r2SCAN+D3(BJ)+SOC predicts that CaO<sub>2</sub> (calcium dioxide) [Immm, #71] has an atomic volume of 13 Å³ per atom.

r²SCAN predicts that ZnInScSe<sub>3</sub> [Cmcm, #63] has an atomic volume of 25 Å³ per atom.

WC predicts that PdCaSb<sub>2</sub>O<sub>6</sub> [R3, #146] has an atomic volume of 14 Å³ per atom.

GAM gives Zn<sub>2</sub>La<sub>2</sub>AsSbO<sub>2</sub> [P4mm, #99] an atomic volume of 22 Å³ per atom.

HISS gives Y<sub>2</sub>NBi [P4/nmm, #129] an atomic volume of 23 Å³ per atom.

GGA-PBEsol predicts that HgPb<sub>6</sub>STe<sub>6</sub> [R3m, #160] has an atomic volume of 31 Å³ per atom.

r²SCAN predicts that ordered Cd<sub>0.5</sub>Zn<sub>0.5</sub>S [I-42d, #122] has an atomic volume of 22 Å³ per atom.

LDA gives SrTa<sub>2</sub>O<sub>6</sub> (strontium metatantalate) [C2/m, #12] an atomic volume of 14 Å³ per atom. Measurements on SrTa2O6 (Pnma) find a volume of 13.12 Å³/atom (diffraction).

CHGNet 0.3.0 (machine-learned potential) gives BaPb3-type yttrium trialuminide an atomic volume of 20 Å³ per atom.

BEEF-vdW predicts that Sn<sub>3</sub>STe<sub>2</sub> [Cm, #8] has an atomic volume of 32 Å³ per atom.

r2SCAN+SOC gives Ge4AsP3 [I4mm] (at 6 GPa) an atomic volume of 17 Å³ per atom.

PET-MAD-S 1.6 (machine-learned potential) predicts that ZrNaRbF<sub>6</sub> [P312, #149] has an atomic volume of 19 Å³ per atom.